Computed values

Li2PtH6 (Fm-3m), (001) in-plane biaxial strain of +3.6% / DFT (LDA) / calculated smallest direct gap 4.090 eV
RbYSTe (R3m), in the unit cell of CsYSTe / DFT-HSE06 / calculated smallest direct gap 2.458 eV
In3Ga2P2Sb3 (C2) / DFT-HSE06 / calculated smallest direct gap 0.816 eV
BeZn2Se3 (Imm2) / DFT-HSE06 / calculated smallest direct gap 3.108 eV
Cs3SeO4H (P-43m), in the unit cell of Cs3SO4H / mBEEF / calculated smallest direct gap 2.779 eV
GaAl2N3 (P-3m1), under uniaxial strain of -1% in the [11-20] direction / SCAN / calculated smallest direct gap 4.690 eV [expt.: GaAl2N3 (alloy, P63mc): band gap = 4.87 eV (film, optical transmittance and reflectance)]
BeCdZn2S4 (Amm2) / DFT-HSE06 / calculated smallest direct gap 3.027 eV
KAlS2 (I-42d), in the unit cell of KAlSe2 / DFT (LDA) / calculated smallest direct gap 3.040 eV
ZrSiC2 (P63mc) / MS-PBEl / calculated smallest direct gap 0.908 eV
LiZn2ScSe4 (I-42m), in the unit cell of LiZn2GaSe4 / HISS / calculated smallest direct gap 3.757 eV
Rb3KI4 (Cmmm), (001) in-plane biaxial strain of -2% / DFT-PBEsol / calculated smallest direct gap 3.806 eV
Cs5AgI4 (I4/mmm) / r2SCAN+D4 / calculated smallest direct gap 1.964 eV